Simulation summary

- LuScNi2Sb2 (space group No. 160), (11-20)-oriented surface, 6.5 Å thick film: r2SCAN (remark: doubtful: it includes the strain energy of another functional's geometry) surface energy 1.48 J/m2
- Sb2SeTe2 (space group No. 160), atomically thin sheet, 1-layer slab: HSE06@PBE calculated band gap 1.18 eV; vs experimental value: bulk Sb2SeTe2 (R-3m): band gap = 0.34 eV (296 K, optical transmission)
- Y3TlZnP4 (space group P-43m): PBE volume 30.2 Å³/atom
- TbYGa4 (space group No. 191), Vac_Ga (q = 0), 24 atoms/cell: PBEsol mean outward shift of the defect site's first shell of neighbours -0.205 Å, largest shift of a host atom 0.205 Å
- GeSi7 (space group No. 146): PBE density of states within about 0.4 eV of the Fermi level 0.125 states/eV per atom
- TaMoSe4 (space group No. 8), atomically thin sheet, 1-layer slab: PBEsol calculated band gap 0.00 eV
- HgZnF4 (space group No. 65), (100)-oriented surface, 10.5 Å thick film: LDA surface energy 0.47 J/m2
- TiMoS4 (space group P-6m2), Sc substituting for Ti, 1 in 4: GFN1-xTB (tight binding) (remark: doubtful: it relaxed to a cell whose proportions differ from the given one's by over 8%) density of states within about 0.4 eV of the Fermi level 0.432 states/eV per atom
- Sc2InAlN4 (space group No. 12): PBE energy of formation -1.06 eV/atom
- MnBi2Te4 (space group R-3m), sheet, 2 layers: PBE+D3(BJ) (remark: not the ground state) mean distance to the nearest neighbour 2.970 Å, height between the outermost atoms 24.31 Å, mean spacing of the layers 13.49 Å
- BeZn2S2Se (space group No. 44), (010)-oriented surface, 16.7 Å thick film: PBE (remark: doubtful: it includes the strain energy of another functional's geometry) surface energy 0.55 J/m2
- SnSiO4, thin (010)-oriented layer, ~9 Å slab cut parallel to {100} of the tetragonal parent structure, with Se occupying the outermost O sites: PBEsol ionization energy 5.50 eV
- NiAl3 (space group No. 11), (010)-oriented surface, 7.2 Å thick film: r2SCAN work function 4.32 eV
- Cu (space group No. 225), (110)-oriented surface, 3.8 Å thick film: r2SCAN (remark: doubtful) density of states within about 0.2 eV of the Fermi level 0.305 states/eV per atom
- CaBi2 (space group No. 63): PET-OMAD-S (machine-learned potential) volume 29.8 Å³/atom; vs experimental value: volume = 30.82 Å³/atom (diffraction)
- Al2PAs (space group No. 160), P_Al (q = 0) (next to 3 As and 1 P), supercell size: 28 atoms, reference: pure elements: LDA (remark: doubtful: it includes the strain energy of another functional's geometry) defect formation energy 2.74 eV
- TiSiO4 (space group No. 3): MACE-MPA-0+D3(BJ) (machine-learned potential) bulk modulus 26 GPa
- Sc3In2N5 (space group C2/m): PBEsol shear modulus (Hill average) 120.6 GPa, Young's modulus (Hill average) 300.9 GPa, Poisson's ratio (Hill average) 0.247, longitudinal speed of sound in a polycrystal 7.650 km/s, transverse speed of sound in a polycrystal 4.433 km/s
- alpha-AlH3, (11-20)-oriented surface, 8.8 Å thick film: MACE-MPA-0+D3(BJ) (machine-learned potential) surface energy 0.80 J/m2
- ZrTiO4 (space group No. 11), (010)-oriented surface, 3.8 Å thick film: PBE+U ionization energy 7.39 eV
- ScInO3 (space group No. 155): PBEsol (remark: doubtful) hole mass (harmonic mean over directions) 1.382 m_e
- NbNO (space group No. 109), (110)-oriented surface, 7.0 Å thick film: LDA calculated smallest direct gap 1.811 eV; vs experimental value: NbNO (P21/c): band gap = 2.1 eV (film)
- GaAl2PAs2 (space group No. 156), (11-20)-oriented surface, 5.9 Å thick film: PBE0@PBE electron affinity 4.51 eV
- rock-salt CsCl (space group Fm-3m): PBEsol+D3 calculated band gap 4.85 eV; vs experimental value: CsCl (Pm-3m): band gap = 8.3 eV
- β-Ge3N4 (space group No. 176), (0001)-oriented surface, 4.7 Å thick film: PBE+D3 electron affinity 5.62 eV
- LiScTaS4 (space group No. 10): PBEsol density of states within about 0.4 eV of the Fermi level 0.270 states/eV per atom
- TaNiAl2 (space group I-4m2): EAM (force field) (remark: doubtful: it relaxed to a cell whose proportions differ from the given one's by over 8%) elastic constant C11 112.4 GPa, elastic constant C12 144.9 GPa, elastic constant C13 128.5 GPa, elastic constant C33 157.6 GPa, elastic constant C44 64.26 GPa
- Ge2TeS (space group No. 123): PBE calculated band gap 0.00 eV
- InGa2Al2P5 (space group No. 44): PBEsol static permittivity 12.1
- Sr2HfZrO6 (space group No. 87), (100)-oriented surface, 11.5 Å thick film: PBEsol calculated band gap 3.88 eV
- W4Se7Te (space group P3m1), neutral Te-on-W antisite (site 3 of 4), 36-atom cell, from the pure elements: PET-OMat-S+D3(BJ) (machine-learned potential) defect formation energy 3.78 eV
- Zn2SeS (space group No. 115): PBEsol mean electronic relative permittivity 6.717, long-wavelength refractive index (mean over directions) 2.592